We ran DFT (PBEsol) on YbC₆ (space group P6₃/mmc, no. 194) (-2.25% biaxial strain in the (0001) plane, other dimensions held) (remark: without LO-TO splitting) and found that its top optical phonon is 1634 cm-1. Experimentally, unstrained YbC6 (stage-1 graphite intercalation compound, P63/mmc) has a highest zone-centre phonon of 1515 cm⁻¹ (300 K, micro-Raman). When Al₃Ru₂Ti₃ (space group Pmm2, no. 25) (+1.6% uniaxial strain along [100]) is calculated with DFT (PBE), the volume is 15.1 Å³/atom. We ran DFT-LDA on In2Ga2Bi3F3 (space group R3) and found that its density is 7.784 g/cm³, its mean distance to the nearest neighbour is 2.398 Å, its lattice constant a is 6.594 Å, its lattice constant c is 17.90 Å and its mean distance from the Bi site to its 4 nearest neighbours is 3.082 Å. We ran PBE+rVV10L on MgSc2SiO6 (space group P-6m2) (at 3 GPa) and found that its volume is 10.7 Å³/atom. When AlGa₃P₃As (space group R3m, no. 160) is calculated with DFT (PBE), the computed smallest direct gap is 1.450 eV. We ran DFT (PBEsol) on cubic perovskite BaMoO3 (space group Pm-3m) and found that its lowest optical phonon at the zone centre (negative if imaginary) is 138.7 cm⁻¹. We ran DFT (PBEsol) on ferroelectric TaLiO₃ and found that its shear modulus (Hill average) is 88.86 GPa, its Young's modulus (Hill average) is 216.5 GPa, its elastic constant C11 is 230.7 GPa, its elastic constant C12 is 50.83 GPa, its elastic constant C13 is 82.47 GPa and its elastic constant C33 is 271.4 GPa. As measured, it has a shear modulus of 92.02 GPa (trigonal, 298 K, Hill average of measured adiabatic single-crystal elastic constants), a Young's modulus of 200 GPa (approximate value), a C11 of 229.8 GPa (single crystal, 298 K, constant electric field), a C12 of 47 GPa (trigonal, single crystal, constant electric field), a C13 of 80 GPa (single crystal, 298 K, constant field) and a C33 of 275 GPa (trigonal, single crystal, constant electric field). When Cu₂SeTe (space group P-6m2, no. 187) (-0.8% uniaxial strain along [0001]) is calculated with DFT-LDA, the volume is 18.0 Å³/atom. When Al₄GeO₈ (space group C2/m, no. 12) is calculated with MACE-MPA-0 (machine-learned potential), the bulk modulus is 169 GPa. When GeScSb3S7 (space group P3m1) is calculated with rVV10, the bulk modulus is 41 GPa. We ran DFT-LDA on NiCoFe (space group P3m1, no. 156) (remark: doubtful: it includes the strain energy of another functional's geometry) and found that its energy of formation is 0.05 eV/atom. When HfMgO₃ (space group R3c, no. 161) is calculated with MACE-MPA-0 (machine-learned potential), the shear modulus (Hill average) is 89.64 GPa, the Young's modulus (Hill average) is 227.1 GPa, the elastic constant C11 is 284.1 GPa, the elastic constant C12 is 108.8 GPa, the elastic constant C13 is 101.9 GPa and the elastic constant C33 is 266.6 GPa. When TiTaN₂ (space group Imm2, no. 44) is calculated with DFT (PBE), the volume is 10.4 Å³/atom. We ran r2SCAN meta-GGA on Sn₂Ge₂SeTe₃ (space group Cm, no. 8) (+1.5% uniaxial strain along [001]) and found that its lattice constant a is 14.36 Å, its lattice constant b is 4.270 Å, its lattice constant c is 7.954 Å, its density is 5.903 g/cm³, its mean distance to the nearest neighbour is 2.823 Å and its shortest distance from Ge to its first shell of neighbours is 2.808 Å. We ran DFT (PBE) on Cd₂SeTe (space group R3m, no. 160) (+1% biaxial strain in the (0001) plane) and found that its strain normal to the (0001) plane is -0.780 %. We ran r2SCAN meta-GGA on TaZrSiN (space group R3m, no. 160) and found that its volume is 14.7 Å³/atom. When PbFCl-type BaFCl is calculated with GLLB-SC, the mean electron mass is 0.57 m_e. We ran DFT (PBEsol) on Sc₃LuLa₄O₁₂ (space group P-1, no. 2) (+2% uniaxial strain along [001]) and found that its energy relative to the unstrained cell is 2.751 meV/atom and its uniaxial stress, positive in tension is 3.407 GPa. We ran DFT (PBE) on Fe₄LaP₁₂ (space group Im-3, no. 204) (-1.6% uniaxial strain along [111]) and found that its lattice constant a is 7.822 Å, its density is 5.094 g/cm³, its mean distance to the nearest neighbour is 2.289 Å, its shortest distance from P to its first shell of neighbours is 2.239 Å, its longest distance from P to its first shell of neighbours is 2.376 Å and its mean transverse strain is 0.335 %. Measurements on unstrained Fe4LaP12 (Im-3) find a = 7.834 Å (single crystal, 300 K, synchrotron X-ray azimuthal scan) and a density of 5.08 g/cm³ (X-ray density, X-ray diffraction). We ran CHGNet 0.3.0 (machine-learned potential) on NiPt₂Fe (space group Cmmm, no. 65) (-1% biaxial strain in the (001) plane) and found that its energy relative to the unstrained cell is 0.918 meV/atom and its mean in-plane stress, positive in tension is -0.967 GPa. When WSiC2 (space group P63mc) is calculated with PET-OMat-S (machine-learned potential), the shear modulus (Hill average) is 82.66 GPa, the Young's modulus (Hill average) is 220.2 GPa, the elastic constant C11 is 325.9 GPa, the elastic constant C12 is 189.1 GPa, the elastic constant C13 is 119.0 GPa and the elastic constant C33 is 464.7 GPa. When SnHg₄Se₄Te (space group R3m, no. 160) is calculated with PET-OMat-S (machine-learned potential) (remark: without LO-TO splitting), the top optical phonon is 144 cm-1. We ran DFT (PBE) on ZrHfSr₂O₆ (space group Amm2, no. 38) and found that its mean electron mass is 0.59 m_e. When ScGe₂SbTe₅ (space group P3m1, no. 156) (-1% biaxial strain in the (0001) plane) is calculated with rev-vdW-DF2, the strain normal to the (0001) plane is 0.829 %.